{"formula": "InPb₄Te₅", "sg": "I4/mmm, tetragonal", "case": "under uniaxial strain of -2% in the [100] direction", "xc": "PBEsol", "volume [Å³/atom]": 32.5}
{"formula": "Ba2SnTiO6", "sg": "P4mm", "xc": "TASK", "calculated minimum direct band gap [eV]": 3.801}
{"formula": "CuBiO₂", "sg": "Immm, orthorhombic", "case": "biaxial ε_∥ = -0.75%, (010) plane", "xc": "r2SCAN", "hole eff. mass (directional harmonic avg.) [m_e]": 1.368, "strain energy E_s [meV/atom]": 1.305, "average in-plane normal stress (+ tensile, − compressive) [GPa]": -1.474}
{"formula": "ScAlN₂", "sg": "P3m1, trigonal", "xc": "PBEsol", "calculated minimum direct band gap [eV]": 3.047}
{"formula": "MoSeTe", "sg": "P6₃mc, hexagonal", "xc": "PBE+D2", "volume [Å³/atom]": 22.8}
{"formula": "Ga₂Al₃Sb₅", "sg": "Imm2, orthorhombic", "case": "biaxial ε_∥ = -0.75%, (100) plane", "xc": "r2SCAN", "a-axis length [Å]": 4.383, "lattice constant b [Å]": 21.63, "c [Å]": 6.113, "theoretical density [g/cm³]": 4.753, "average nearest-neighbor distance [Å]": 2.652, "distance from gallium to the closest atom in its first coordination shell [Å]": 2.643}
{"formula": "L10 NiPt", "sg": "P4/mmm", "measured": "Ni0.5Pt0.5 (alloy, Fm-3m): saturation moment per atom = 0.22 μB (average moment per atom)", "xc": "PBEsol", "magnetization M [μ_B/atom]": 0.51}
{"formula": "Ba₂ZrPbO₆", "sg": "P4/mmm, tetragonal", "xc": "PBEsol", "elastic stiffness c33 [GPa]": 272.4, "elastic stiffness c44 [GPa]": 71.11, "Poisson's ratio from the Hill-averaged bulk and shear moduli": 0.257, "longitudinal wave velocity of the polycrystalline aggregate [km s⁻¹]": 5.840, "transverse acoustic velocity v_T in polycrystalline form [km s⁻¹]": 3.338, "θ_D^el [K]": 446.8}
{"formula": "LaY", "sg": "R-3m, rhombohedral", "case": "at 4 GPa", "xc": "PBE", "volume [Å³/atom]": 31.0}
{"formula": "InAlN₂", "sg": "P3m1, trigonal", "case": "under uniaxial strain of +1.5% in the [0001] direction", "xc": "MACE-MPA-0 (machine-learned potential)", "volume [Å³/atom]": 13.3}
{"formula": "WSSe", "sg": "P-6m2, hexagonal", "xc": "r²SCAN+rVV10", "remark": "doubtful: it includes the strain energy of another functional's geometry", "ΔE_f [eV atom⁻¹]": -0.77}
{"formula": "Mg₂InAl₃O₈", "sg": "Cm, monoclinic", "case": "biaxial ε_∥ = -2.4%, (100) plane", "xc": "PBEsol+D3(BJ)", "calculated band gap [eV]": 3.17}
{"formula": "In₃Au₃GaSb", "sg": "R3m, rhombohedral", "xc": "PBE", "calculated band gap [eV]": 0.00}
{"formula": "Zr₃Al", "sg": "Pm-3n, cubic", "xc": "PET-OMAD-S (machine-learned potential)", "longitudinal wave velocity of the polycrystalline aggregate [km s⁻¹]": 4.875, "transverse acoustic velocity v_T in polycrystalline form [km s⁻¹]": 2.520, "θ_D^el [K]": 306.6}
{"formula": "TiTaSiGe", "sg": "Pmmm, orthorhombic", "case": "ε_biax = -4.5% in the (001) plane, all other strains zero", "xc": "PBEsol", "strain energy E_s [meV/atom]": 73.15, "average in-plane normal stress (+ tensile, − compressive) [GPa]": -18.04}
{"formula": "CoIrAgCu", "sg": "P3m1, trigonal", "case": "keeping the RuIrAgCu lattice", "xc": "PBE", "calculated band gap [eV]": 0.00}
{"formula": "rutile-type SiO₂", "measured": "optical gap = 8.75 eV (single crystal, 290 K, optical absorption threshold)", "xc": "LDA", "calculated minimum direct band gap [eV]": 5.302}
{"formula": "Ti₄CrAlN₂", "sg": "P-6m2, hexagonal", "case": "under uniaxial strain of -0.5% in the [0001] direction", "xc": "r2SCAN", "electronic density of states near the Fermi level (within about 0.2 eV) [states/eV per atom]": 0.536, "spin polarization near the Fermi level [%]": 14.38, "max. atomic spin moment m_s [Bohr magnetons]": 2.882}
{"formula": "YAlO3", "sg": "R-3c", "measured": "YAlO3 (P63/mmc): volume = 12.34 Å³/atom (diffraction)", "xc": "MACE-MPA-0 (machine-learned potential)", "volume [Å³/atom]": 10.4}
{"formula": "WSbI", "sg": "P-6m2, hexagonal", "xc": "rev-vdW-DF2", "volume [Å³/atom]": 24.2}
{"formula": "wurtzite MnN", "measured": "MnN (theta-MnN, tetragonally distorted NaCl type, I4/mmm): ordered moment = 3.3 μB (for Mn, 300 K, neutron powder diffraction)", "xc": "PBE", "electronic density of states near the Fermi level (within about 0.2 eV) [states/eV per atom]": 0.871, "mean carrier speed at the Fermi energy [10⁵ m/s]": 2.647, "spin polarization near the Fermi level [%]": -28.73, "max. atomic spin moment m_s [Bohr magnetons]": 1.476}
{"formula": "hexagonal La₂O₃", "sg": "P-3m1, trigonal", "case": "under uniaxial strain of +2% in the [11-20] direction", "measured": "unstrained La2O3 (P-3m1): highest zone-centre phonon = 408 cm⁻¹ (single crystal, Raman spectroscopy)", "xc": "PBEsol", "remark": "without LO-TO splitting", "ω_max(Γ) [1/cm]": 439}
{"formula": "GeSi₂C₂Sn", "sg": "P3m1, trigonal", "xc": "PBE", "volume [Å³/atom]": 15.9}
{"formula": "NiCoO2", "sg": "R-3m", "xc": "LDA", "remark": "doubtful", "electronic density of states near the Fermi level (within about 0.2 eV) [states/eV per atom]": 0.538}